compound & space group & theory & bulk modulus B$_0$ [GPa] & measured \\
\hline
rock-salt SSc & Fm$\bar{3}$m & LDA & 119 & - \\
Al$_3$As$_3$BiGa & R3m & PET-MAD-S 1.6+D3(BJ) (machine-learned potential) & 61 & - \\
Nb$_5$Pt$_3$Si$_8$ & Pm & PET-OMAD-S (machine-learned potential) & 176 & - \\
HfN$_3$P & Amm2 & PBEsol & 176 & - \\
N$_2$TaTi & R$\bar{3}$m & PBE & 297 & - \\
Mg4SSeTe2 & Cm, #8 & PET-OMAD-S (machine-learned potential) & 41 & - \\
HfSi$_4$Ti$_2$Zr & Pm & SevenNet-l3i5 (machine-learned potential) & 145 & - \\
HfNbV$_2$O$_8$ & P2/m & CHGNet 0.3.0 (machine-learned potential) & 184 & - \\
TaReTe4 & P-6m2 & optB88-vdW & 37 & - \\
alpha-Ga$_2$O$_3$ & - & SevenNet-0+D3(BJ) (machine-learned potential) & 212 & bulk modulus 220 GPa (powder, synchrotron X-ray diffraction in a diamond-anvil cell) \\
AuAl & R-3m & SevenNet-0 (machine-learned potential) & 117 & - \\
Ag$_7$AuInPb & Pm & MACE-MPA-0 (machine-learned potential) & 62 & - \\
MgO$_3$Si & R3c & rigid-ion Morse (force field) & 208 & MgO3Si (perovskite type, Pnma): bulk modulus 260 GPa \\
KMgN$_2$Sc & P$\bar{4}$m2 & AM05 & 50 & - \\
gamma-N$_4$Si$_3$ & Fd$\bar{3}$m & SevenNet-l3i5 (machine-learned potential) & 347 & bulk modulus 290 GPa (γ, spinel, equation of state) \\
Pd$_2$Sn$_2$TiZr & P$\bar{4}$m2 & PET-MAD-S 1.6 (machine-learned potential) & 119 & - \\